Simulation summary

We ran MACE-MPA-0 (machine-learned potential) on Au2 Bi1 Sr2 in P4/mbm and found that its ΔHf is -0.77 eV per atom. We ran DFT (r2SCAN) on β-beryllium nitride (under biaxial strain of +3% in the (0001) plane) and found that its calculated min. direct gap is 5.234 eV. Experiment gives Be3N2 (Ia-3) a band gap of 3.8 eV (film, ellipsometry). When Co1 Ga1 Ni6 in P4/mmm is calculated with DFT (PBEsol), the ΔHf is -0.15 eV per atom. When Ir1 K1 Te2 in P3̄m1 is calculated with DFT (PBEsol) (remark: doubtful), the hole effective mass (harmonic mean over directions) is 1.337 m₀. When Cu2 N2 Ti1 in P3̄m1 is calculated with DFT (r2SCAN), the density is 6.665 g cm⁻³, the mean distance to the closest neighbouring atom is 2.077 angstrom, the cell parameter a is 3.014 angstrom, the cell length c is 6.427 angstrom and the average Cu-site bond length (3 nearest neighbors) is 2.094 angstrom. We ran rVV10 on C₅₂H₄₆O₄ in P1̄ (external pressure of 3 GPa) and found that its cell parameter a is 8.239 angstrom, its unit-cell edge length b is 8.834 angstrom, its cell length c is 11.33 angstrom, its density is 1.500 g cm⁻³, its mean distance to the closest neighbouring atom is 1.134 angstrom and its minimum distance from H to its nearest neighbors is 0.998 angstrom. Experimentally, C52H46O4 (P-1) has a = 8.924, b = 9.155, c = 11.963 Å (single crystal, 100 K, single-crystal X-ray diffraction, on the paper's own axes). When Ca2LaInS4 in P2/m (+2.4% biaxial strain in the (001) plane) is calculated with hybrid DFT (HSE06), the calculated min. direct gap is 1.257 eV. When Ba1 F1 Sb1 Se2 in P2₁/c is calculated with r2SCAN+D3(BJ)-ATM, the hole effective mass (harmonic mean over directions) is 2.187 m₀. We ran DFT-LDA on HfZr3Co4Pt4In4 in P-43m (spins up-up-down-down) and found that its D(E) averaged from about 0.4 eV below to about 0.4 eV above EF is 0.772 states/eV per atom and its max. atomic spin moment ms is 0.805 μB. When Au1 Ge1 Rh1 S4 in Imma (under biaxial strain of -2.25% in the (100) plane) is calculated with hybrid DFT (HSE06), the calculated min. direct gap is 1.479 eV and the average of the two in-plane principal stresses (tension taken as positive) is -4.460 GPa. We ran r2SCAN+SOC on Sc6PtS2 in P-62m and found that its calculated E_gap is 0.00 eV. We ran DFT (PBEsol) on As2 Cu1 U1 in P4/nmm (under biaxial strain of +1% in the (001) plane) and found that its cell parameter a is 3.945 angstrom, its cell length c is 9.206 angstrom, its density is 10.47 g cm⁻³, its mean distance to the closest neighbouring atom is 2.682 angstrom, its minimum distance from As to its nearest neighbors is 2.508 angstrom and its d_max from As to its first coordination shell is 2.943 angstrom. In the lab, unstrained As2 Cu1 U1 (tetragonal, P4/nmm) shows a density of 10.04 g/cm³. When La4 O12 Ti3 in R3̄ (under biaxial strain of -3% in the (112̄0) plane) is calculated with DFT (r2SCAN), the effective mass of electrons is 1.31 m₀. We ran rMS-RPBEl on Co1 Cu2 Ir1 Ni2 in C2/m (constrained to the CoIrPt₂Cu₂ lattice) and found that its net magnetic moment μ is 0.56 μB per atom. We ran PBEsol+DMFT on Fe2TeSeS2 in Pm (+1% biaxial strain in the (100) plane) and found that its calculated E_gap is 0.00 eV. When Cd6 S2 Se1 Te3 in P3m1 (under uniaxial strain of -1% in the [0001] direction) is calculated with Stillinger-Weber (force field), the E(ε) − E(0) is 0.712 meV per atom and the uniaxial stress σ (positive in tension) is -0.767 GPa.